cubic AuSn2 in No. 225 by DFT (PBEsol) -> density 9.683 g/cm³, mean distance to the nearest neighbour 2.892 Å, lattice constant a 6.679 Å, mean distance from the Au site to its 8 nearest neighbours 2.892 Å; vs measured: AuSn2 (Pbca): density = 10.168 g/cm³ (296.9 K, specific gravity of alloy at this composition)
CuZn5Te6 in P3m1 by DFT (PBE) -> density 5.541 g/cm³, mean distance to the nearest neighbour 2.649 Å, lattice constant a 4.318 Å, lattice constant c 21.45 Å, mean distance from the Cu site to its 4 nearest neighbours 2.614 Å
rhombohedral InBNSb in No. 160 by DFT (PBE) -> density 6.094 g/cm³, mean distance to the nearest neighbour 1.903 Å, lattice constant a 3.669 Å, lattice constant c 18.33 Å, mean distance from the Sb site to its 3 nearest neighbours 2.319 Å
orthorhombic AlB5P6 in No. 38 by PBE+D3(BJ) -> density 2.268 g/cm³, mean distance to the nearest neighbour 1.881 Å, lattice constant a 6.817 Å, lattice constant b 3.277 Å, lattice constant c 17.49 Å, mean distance from the P site to its first shell of neighbours 1.878 Å
tetragonal CoRh4Al5 in No. 83 by DFT (PBEsol) -> density 7.869 g/cm³, mean distance to the nearest neighbour 2.523 Å, lattice constant a 6.579 Å, lattice constant c 2.952 Å, mean distance from the Co site to its 8 nearest neighbours 2.493 Å
BiVO4 in Cmmm by DFT (PBEsol) -> density 7.071 g/cm³, mean distance to the nearest neighbour 1.941 Å, lattice constant a 6.979 Å, lattice constant b 7.037 Å, lattice constant c 3.098 Å, mean distance from the Bi site to its 6 nearest neighbours 2.292 Å; vs measured: BiVO4 (pucherite, Pbcn): density = 6.69 g/cm³
Li2SbNbO6 in R3 by DFT (PBE) -> density 5.019 g/cm³, mean distance to the nearest neighbour 1.976 Å, lattice constant a 5.187 Å, lattice constant c 13.82 Å, mean distance from the Sb site to its 6 nearest neighbours 2.008 Å
cubic Cu in No. 225 by DFT (PBEsol) -> density 9.355 g/cm³, mean distance to the nearest neighbour 2.517 Å, lattice constant a 3.560 Å, mean distance from the Cu site to its 12 nearest neighbours 2.517 Å; vs measured: density = 8.93 g/cm³ (cubic, 298 K), a = 3.61 Å (cubic)
tetragonal SrTiO3 by DFT (r2SCAN) -> density 5.114 g/cm³, mean distance to the nearest neighbour 2.099 Å, lattice constant a 5.518 Å, lattice constant c 7.826 Å, shortest distance from Ti to another atom 1.955 Å; vs measured: a = 5.507, c = 7.796 Å (50 K); SrTiO3 (Pm-3m): density = 5.117 g/cm³ (single crystal)
Ga4P3N in Amm2 by DFT (LDA) -> density 4.625 g/cm³, mean distance to the nearest neighbour 2.146 Å, lattice constant a 3.654 Å, lattice constant b 7.338 Å, lattice constant c 10.33 Å, mean distance from the N site to its 4 nearest neighbours 2.070 Å
cubic SrVO3 in Pm-3m, spins alternating (111) planes by DFT (PBE) -> density 5.371 g/cm³, mean distance to the nearest neighbour 2.092 Å
trigonal WNbS3Te in No. 156 by PBE+D3(BJ) -> density 7.142 g/cm³, mean distance to the nearest neighbour 2.490 Å, lattice constant a 3.312 Å, lattice constant c 12.25 Å, mean distance from the Nb site to its 6 nearest neighbours 2.466 Å
orthorhombic FePtMn in No. 44 by DFT (PBE) (remark: not the ground state) -> density 12.09 g/cm³, mean distance to the nearest neighbour 2.619 Å, lattice constant a 2.846 Å, lattice constant b 3.311 Å, lattice constant c 8.916 Å, mean distance from the Mn site to its 12 nearest neighbours 2.730 Å
rhombohedral YIn2GaO6 in No. 146 by DFT (PBEsol) -> density 6.564 g/cm³, mean distance to the nearest neighbour 2.059 Å, lattice constant a 5.442 Å, lattice constant c 14.33 Å, mean distance from the Y site to its 6 nearest neighbours 2.275 Å
rhombohedral AlSn in No. 166 by DFT (PBE) -> density 5.244 g/cm³, mean distance to the nearest neighbour 3.135 Å, lattice constant a 3.259 Å, lattice constant c 15.05 Å, shortest distance from Sn to another atom 3.135 Å
MgCdSn2O4 in P4mm by DFT (LDA) -> density 6.712 g/cm³, mean distance to the nearest neighbour 2.142 Å, lattice constant a 3.169 Å, lattice constant c 10.79 Å, mean distance from the Sn site to its 6 nearest neighbours 2.530 Å
MoWS3Te in P3m1 by PBE+D3(BJ) -> density 7.424 g/cm³, mean distance to the nearest neighbour 2.462 Å, lattice constant a 3.232 Å, lattice constant c 12.45 Å, mean distance from the W site to its 3 nearest neighbours 2.407 Å
orthorhombic Pb2AlNbO6 in No. 38 by DFT (PBEsol) -> density 8.624 g/cm³, mean distance to the nearest neighbour 2.048 Å, lattice constant a 7.796 Å, lattice constant b 5.578 Å, lattice constant c 5.582 Å, mean distance from the Al site to its 6 nearest neighbours 1.956 Å
rhombohedral Cs2ClI in No. 166 by DFT (LDA) -> density 3.989 g/cm³, mean distance to the nearest neighbour 3.478 Å, lattice constant a 4.990 Å, lattice constant c 24.79 Å, mean distance from the Cs site to its 6 nearest neighbours 3.551 Å
tetragonal PbGe3 in No. 115 by DFT (PBE) -> density 6.197 g/cm³, mean distance to the nearest neighbour 2.602 Å, lattice constant a 4.290 Å, lattice constant c 6.189 Å, mean distance from the Pb site to its 4 nearest neighbours 2.741 Å
orthorhombic HfZr3S8 in No. 65 by DFT (PBEsol) -> density 5.042 g/cm³, mean distance to the nearest neighbour 2.618 Å, lattice constant a 8.072 Å, lattice constant b 12.46 Å, lattice constant c 4.641 Å, mean distance from the S site to its 4 nearest neighbours 2.677 Å
trigonal TaSiCSn in No. 156 by DFT (PBE) -> density 8.286 g/cm³, mean distance to the nearest neighbour 2.222 Å, lattice constant a 3.183 Å, lattice constant c 15.52 Å, mean distance from the Ta site to its first shell of neighbours 2.650 Å
tetragonal Pb2SnZrO6 in No. 123 by DFT (r2SCAN) -> density 8.548 g/cm³, lattice constant a 5.813 Å, lattice constant c 4.141 Å
hexagonal BP in No. 187 by rev-vdW-DF2 -> density 2.171 g/cm³, mean distance to the nearest neighbour 1.853 Å, lattice constant a 3.210 Å, lattice constant c 7.164 Å, shortest distance from B to another atom 1.853 Å; vs measured: BP (F-43m): density = 2.9 g/cm³